V2IrC (space group R3m) was studied in DFT-r2SCAN, where its N(E) within ~0.2 eV of EF equals 0.506 states/eV per atom, its Fermi velocity averaged over the Fermi surface equals 3.180 10⁵ m/s, its direction-averaged ωp equals 4.002 eV, its intraband plasma energy for polarisation parallel to the basal plane equals 4.540 eV, its bare c-axis plasma frequency ωp,c equals 2.610 eV and its mean ρ0 × λ over crystal directions equals 15.66 10⁻¹⁶ Ω m².
W₂TiC₂Si (space group Amm2, no. 38) was studied in rev-vdW-DF2, where its N(E) within ~0.2 eV of EF equals 0.696 states/eV per atom.
Within DFT-PBEsol, TaNbV₄ (space group F-43m, no. 216) is found to have a N(E) within ~0.2 eV of EF of 1.531 states/eV per atom, a GH of 33.30 GPa, a VRH-averaged elastic modulus E of 94.78 GPa, a c11 of 254.0 GPa, a c12 of 181.8 GPa and a c44 of 31.57 GPa.
Within r2SCAN+rVV10, Ti₃ZnB₄ (space group Pmmm, no. 47) is found to have a N(E) within ~0.2 eV of EF of 0.183 states/eV per atom.
TaTi₂SiC₄ (space group P3m1, no. 156) (at 4.5 GPa) was studied in DFT-r2SCAN, where its N(E) within ~0.2 eV of EF equals 0.442 states/eV per atom.
Within LAK, Ti₄GaGe (space group P-6m2, no. 187) (constrained to the Ti₄GaSn lattice) is found to have a N(E) within ~0.2 eV of EF of 0.884 states/eV per atom.
Within DFT-HSE06, Ta₄GaSi (space group I422, no. 97) is found to have a N(E) within ~0.2 eV of EF of 0.418 states/eV per atom.
Within DFT-HSE06, Cr2Ni (space group Fmmm) (on the lattice of Nb2Ni) is found to have a N(E) within ~0.2 eV of EF of 0.773 states/eV per atom and a Fermi velocity averaged over the Fermi surface of 3.471 10⁵ m/s.
BaHfSb₂ (space group R-3m, no. 166) (constrained to the BaHfAs₂ lattice) was studied in DFT-PBEsol, where its N(E) within ~0.2 eV of EF equals 0.237 states/eV per atom and its Fermi velocity averaged over the Fermi surface equals 6.546 10⁵ m/s.
Si₅GeSn₄ (space group R3m, no. 160) (at 4 GPa) was studied in r2SCAN-L, where its N(E) within ~0.2 eV of EF equals 0.020 states/eV per atom.
PtCu (space group P4mm, no. 99) was studied in vdW-DF, where its N(E) within ~0.2 eV of EF equals 0.849 states/eV per atom.
Within mBEEF, BaAu2GaGe (space group I-4m2) (-2.25% biaxial strain in the (110) plane) is found to have a N(E) within ~0.2 eV of EF of 0.420 states/eV per atom, an energy relative to the unstrained structure of 4.771 meV atom⁻¹ and a mean in-plane stress (negative in compression) of -1.613 GPa.
Within DFT-r2SCAN, Ru₂IrSi₃ (space group P4/mmm, no. 123) is found to have a N(E) within ~0.2 eV of EF of 0.490 states/eV per atom.
Within DFT-HSE06, Pt4Cu3 (space group R3) is found to have a N(E) within ~0.2 eV of EF of 0.532 states/eV per atom, a GH of 61.54 GPa, a VRH-averaged elastic modulus E of 167.9 GPa, a c11 of 306.5 GPa, a c12 of 162.4 GPa and a c13 of 151.1 GPa.
CaSrAgGa (space group F-43m, no. 216) was studied in DFT (LDA), where its N(E) within ~0.2 eV of EF equals 0.714 states/eV per atom and its Fermi velocity averaged over the Fermi surface equals 4.981 10⁵ m/s.
Within rev-vdW-DF2, Ta₂W₅ (space group I4/mmm, no. 139) is found to have a N(E) within ~0.2 eV of EF of 0.431 states/eV per atom.
Within N12, yttrium diboride (space group Cmcm, no. 63) is found to have a N(E) within ~0.2 eV of EF of 0.444 states/eV per atom.
Within DFT-HSE06, ScTaC₂ (space group R3m, no. 160) is found to have a N(E) within ~0.2 eV of EF of 0.114 states/eV per atom.
TiNbAl (space group P6₃/mmc, no. 194) (strained +2.4% in shear between [11-20] and [1-100]) was studied in r2SCAN+SOC, where its N(E) within ~0.2 eV of EF equals 0.425 states/eV per atom, its energy relative to the unstrained structure equals 2.566 meV atom⁻¹ and its shearing stress equals 2.057 GPa.
Within DFT-PBEsol, MnPtNi₂ (space group P4/mmm, no. 123) is found to have a N(E) within ~0.2 eV of EF of 1.049 states/eV per atom, a Fermi velocity averaged over the Fermi surface of 2.777 10⁵ m/s, a spin polarization near the Fermi level of 18.22 %, a GH of 104.3 GPa, a VRH-averaged elastic modulus E of 269.6 GPa and a c11 of 305.5 GPa.
MoRu₂Ni (space group P4/mmm, no. 123) was studied in BLYP, where its N(E) within ~0.2 eV of EF equals 0.725 states/eV per atom and its Fermi velocity averaged over the Fermi surface equals 4.468 10⁵ m/s.
VNbWC₃ (space group I4mm, no. 107) (ε_[100] = +1%, uniaxial) was studied in vdW-DF-C09, where its N(E) within ~0.2 eV of EF equals 0.473 states/eV per atom.
Within DFT-r2SCAN, CrB-type YCo (space group Cmcm) is found to have a N(E) within ~0.2 eV of EF of 0.974 states/eV per atom and a Fermi velocity averaged over the Fermi surface of 1.803 10⁵ m/s.
CaPdCu₄ (space group F-43m, no. 216) was studied in DFT-PBEsol, where its N(E) within ~0.2 eV of EF equals 0.259 states/eV per atom, its GH equals 49.53 GPa, its VRH-averaged elastic modulus E equals 130.4 GPa, its c11 equals 176.2 GPa, its c12 equals 89.33 GPa and its c44 equals 54.04 GPa.
Within r2SCAN+rVV10, NiGaAl (space group F-43m, no. 216) is found to have a N(E) within ~0.2 eV of EF of 0.399 states/eV per atom and a Fermi velocity averaged over the Fermi surface of 9.721 10⁵ m/s.
gamma′-tetracobalt nitride (ε_[111] = -1%, uniaxial) was studied in rSCAN, where its N(E) within ~0.2 eV of EF equals 0.952 states/eV per atom, its spin polarization near the Fermi level equals -79.00 % and its maximum spin magnetic moment on a single atom equals 2.075 Bohr magnetons. Measurements on Co4N (Pm-3m) find an ordered moment of 1.48 μB (film, for Co, 300 K, XMCD).
titanium monoarsenide (space group P6₃/mmc, no. 194) (at 5 GPa) was studied in r2SCAN-L, where its N(E) within ~0.2 eV of EF equals 0.470 states/eV per atom.
TiAg (space group Pm-3m, no. 221) was studied in TPSS, where its N(E) within ~0.2 eV of EF equals 0.843 states/eV per atom, its Fermi velocity averaged over the Fermi surface equals 3.070 10⁵ m/s, its spin polarization near the Fermi level equals -0.01 % and its maximum spin magnetic moment on a single atom equals 0.721 Bohr magnetons.
Within DFT-HSE06, AuSn (space group Cmcm, no. 63) is found to have a N(E) within ~0.2 eV of EF of 0.400 states/eV per atom and a Fermi velocity averaged over the Fermi surface of 11.50 10⁵ m/s.
TaCu₂ (space group I4/mmm, no. 139) was studied in DFT-r2SCAN, where its N(E) within ~0.2 eV of EF equals 0.770 states/eV per atom and its Fermi velocity averaged over the Fermi surface equals 5.498 10⁵ m/s.
Within HISS, Pd3Si (space group Pm-3m) is found to have a N(E) within ~0.2 eV of EF of 0.231 states/eV per atom, a Fermi velocity averaged over the Fermi surface of 3.436 10⁵ m/s, a GH of 71.46 GPa, a VRH-averaged elastic modulus E of 191.4 GPa, a c11 of 270.3 GPa and a c12 of 161.8 GPa.
Within DFT (LDA), Ga₄N₃As (space group P3m1, no. 156) (ε_[1-100] = -1.5%, uniaxial) is found to have a N(E) within ~0.2 eV of EF of 0.120 states/eV per atom.